DFT results

Task: estimate the GGA-PBE result for ordered Sn<sub>0.125</sub>Ge<sub>0.875</sub> (Cm) (at a pressure of 2 GPa).
Answer: calculated E<sub>gap</sub> 0.0 eV
As measured, Sn0.125Ge0.875 (alloy, Fd-3m) has a band gap of 0.44 eV (film, 295 K, micro-photoluminescence peak of the direct band-edge emission).

Q: What does PBE0 give for Ni<sub>3</sub>ZnO<sub>4</sub> (R-3m) (+2% isotropic strain within the (0001) plane)?
A: The calculated E<sub>gap</sub> is 4.4 eV.

Q: What does DFT-LDA give for SnAl<sub>2</sub>CdO<sub>6</sub> (P-3m1)?
A: The calculated E<sub>gap</sub> is 0.0 eV.

Task: estimate the GGA-PBE result for Li<sub>2</sub>GeS<sub>3</sub> (Cc) (+2.25% shear, axes [001] and [010]).
Answer: calculated E<sub>gap</sub> 2.4 eV